Computed values

HSE06 hybrid DFT predicts that Cu2CdGe3S8 (C2) has a calculated bandgap of 1.58 eV.
HSE06 with spin-orbit coupling gives Cu2InGa5As4S4 (P-4m2) a calculated bandgap of 1.12 eV.
r2SCAN meta-GGA gives Be₃Pd₃Ni₂ (P4/mmm) a calculated bandgap of 0.00 eV.
r2SCANh gives Ta₂ZnO₆ (Pbcn) a calculated bandgap of 4.43 eV. Measurements on it find a band gap of 4.36 eV.
r2SCAN meta-GGA predicts that Ti2Ga5Ge (P42/nnm) has a calculated bandgap of 0.00 eV.
r2SCAN meta-GGA gives Ba2MgAu3 (Pmmn) a calculated bandgap of 0.00 eV.
PBE0 predicts that Be₂Au₄O₈H₃F₃ (P2₁/m) has a calculated bandgap of 3.76 eV.
HSE06 hybrid DFT gives Na₇O₆P (Pna2₁) a calculated bandgap of 3.70 eV.
r2SCAN meta-GGA predicts that calcite CaCO3 (R-3c) has a calculated bandgap of 5.80 eV.
HSE06 hybrid DFT gives Ge3Te2O12 (P213) a calculated bandgap of 3.93 eV.
HSE06 hybrid DFT gives Hf2SnO5 (P21/c) a calculated bandgap of 3.08 eV.
HSE06 hybrid DFT predicts that CaIn2As2 (P63/mmc) has a calculated bandgap of 0.47 eV.
HSE06 hybrid DFT predicts that NaSbO₄H₂ (C2/c) has a calculated bandgap of 4.92 eV.
r2SCAN+rVV10 gives Al₂GeSb₂SiO₁₂ (Cmm2) a calculated bandgap of 3.10 eV.
HSE06 hybrid DFT predicts that BaAs2N4 (I422) has a calculated bandgap of 4.01 eV.
r2SCAN meta-GGA gives SnPd₂Mg (Fm-3m) a calculated bandgap of 0.00 eV.
HSE06 hybrid DFT gives MgSrB₂O₅ (P2₁/c) a calculated bandgap of 6.64 eV.
r2SCAN meta-GGA gives Mn₆SiB₂ (Immm) a calculated bandgap of 0.00 eV.
HSE06 hybrid DFT predicts that LiAgZn4Al2O8 (P21) has a calculated bandgap of 2.76 eV.
HSE06 hybrid DFT predicts that Li₂Cs₂SeS (Pmma) has a calculated bandgap of 3.46 eV.
HSE06 hybrid DFT gives LiH2PO4 (C2) a calculated bandgap of 7.71 eV.
HSE06 hybrid DFT predicts that BaSrTiGeO6 (F-43m) has a calculated bandgap of 4.31 eV.
HSE06 hybrid DFT gives Nb₂O₅ (Pnma) a calculated bandgap of 3.82 eV. Measurements on Nb2O5 (phase not stated) find a band gap of 3.4 eV (approximate).
HSE06 hybrid DFT gives BaB₂S (P4/mmm) a calculated bandgap of 0.92 eV.
HSE06 hybrid DFT gives Ga24IrB7N32 (P1) a calculated bandgap of 1.70 eV.
HSE06 hybrid DFT gives GaInN₂ (P-4m2) a calculated bandgap of 0.99 eV. Measurements on In0.5Ga0.5N (alloy, wurtzite, P63mc) find a band gap of 1.75 eV (film, 295 K, optical absorption).
an optimally tuned hybrid with spin-orbit coupling gives Au₂SiO₃ (C2/c) a calculated bandgap of 3.43 eV.
DD-r2SCANH predicts that Ca₄H₈N₂ (Cm) has a calculated bandgap of 3.38 eV.
HSE06 hybrid DFT gives Mo₂Nb₃KO₁₄ (R-3m) a calculated bandgap of 3.78 eV.
HSE06 hybrid DFT predicts that VBe₃N₃ (P-6m2) has a calculated bandgap of 1.38 eV.
HSE06 hybrid DFT gives SnSiO₄ (I4₁/amd) a calculated bandgap of 4.24 eV.
r2SCAN meta-GGA predicts that Zr2VAl3 (R-3m) has a calculated bandgap of 0.00 eV.